Computed values

Q: What does OFR2 give for NbCo2Al (space group P4/mmm)?
A: The average volume per atom is 12 Å3/atom.

Task: estimate the LDA result for Ag3Al3Co2 (space group P4/mmm) (5 GPa).
Answer: average volume per atom 13 Å3/atom

As measured, unstrained PtTi (Pm-3m) has a volume of 16.26 Å³/atom (diffraction).
Q: What does MEAM (force field) give for B19 PtTi (space group Pmma) (+1% (100) biaxial strain)?
A: The average volume per atom is 16 Å3/atom.

Q: What does MACE-MPA-0 (machine-learned potential) give for FeGePb (space group Ima2)?
A: The average volume per atom is 19 Å3/atom.

Q: What does HSE12s give for Mg5RhZn (space group P4/mmm)?
A: The average volume per atom is 20 Å3/atom.

Experiment gives TaS2 (Fmm2) a volume of 35.06 Å³/atom (diffraction).
Q: What does r2SCAN+D3(BJ) give for 3R-tantalum disulfide (space group R3m)?
A: The average volume per atom is 19 Å3/atom.

As measured, unstrained Ni2In (P63/mmc) has a volume of 12.97 Å³/atom (diffraction).
Q: What does r²SCAN give for Ni2In (space group Cmcm) (+3% uniaxial strain along [100])?
A: The average volume per atom is 14 Å3/atom.

Q: What does r²SCAN give for CoFeGa2Ir2Zr2 (space group P-4m2) (remark: doubtful)?
A: The average volume per atom is 15 Å3/atom.

Task: estimate the PBEsol result for Cs2I6LiV (space group P-3m1).
Answer: average volume per atom 37 Å3/atom

Task: estimate the PBEsol result for Rb3Na6SbAs2O12 (space group I222).
Answer: average volume per atom 16 Å3/atom

Q: What does MS-B86bl give for Ag2LiSe4Ta (space group P-42m)?
A: The average volume per atom is 31 Å3/atom.

Q: What does SevenNet-l3i5 (machine-learned potential) give for Cu2O4ScY (space group P-3m1) (-3.6% (0001) biaxial strain)?
A: The average volume per atom is 14 Å3/atom.

Task: estimate the vdW-DF2 result for Nb2PdS6 (space group C2/m) (+2.4% (010) biaxial strain).
Answer: average volume per atom 23 Å3/atom

Task: estimate the PBEsol result for PbPd2 (space group P63/mmc) (-1% (0001) biaxial strain).
Answer: average volume per atom 17 Å3/atom

Task: estimate the OFR2 result for Ga2InP5Y2 (space group I4mm).
Answer: average volume per atom 20 Å3/atom

Q: What does HSE06 give for CaScSb2 (space group I4/mmm) (+2.4% biaxial strain in the (001) plane)?
A: The average volume per atom is 30 Å3/atom.

Q: What does HSE06 give for Li5HF4 (space group R-3m) (+1.5% biaxial strain in the (0001) plane)?
A: The average volume per atom is 8 Å3/atom.

Experimentally, unstrained Ga2Se2Te (I41md) has a volume of 28.26 Å³/atom (diffraction).
Q: What does SevenNet-l3i5+D3(BJ) (machine-learned potential) give for Ga2Se2Te (space group P1) (+2.4% (001) biaxial strain)?
A: The average volume per atom is 28 Å3/atom.

Task: estimate the PBEsol result for W2Fe3Si (space group P63/mmc) (spins parallel).
Answer: average volume per atom 12 Å3/atom

Q: What does r²SCAN give for Cu5Fe (space group Cmmm) (remark: doubtful: two programs disagree under PBEsol)?
A: The average volume per atom is 12 Å3/atom.

Q: What does HSE06 give for Rb2Al2BiAsH2 (space group Pm) (-0.8% uniaxial strain along [010])?
A: The average volume per atom is 26 Å3/atom.

Q: What does rVV10 give for SiI3F (space group Pnma) (at 4.5 GPa)?
A: The average volume per atom is 29 Å3/atom.

Experimentally, ScSb (Fm-3m) has a volume of 24.87 Å³/atom (diffraction).
Task: estimate the optB86b-vdW result for rock-salt ScSb (space group Fm-3m).
Answer: average volume per atom 25 Å3/atom

Q: What does SevenNet-0 (machine-learned potential) give for AsMgPSi (space group P1) (P1 configuration, 58% heteroatomic pairs)?
A: The average volume per atom is 23 Å3/atom.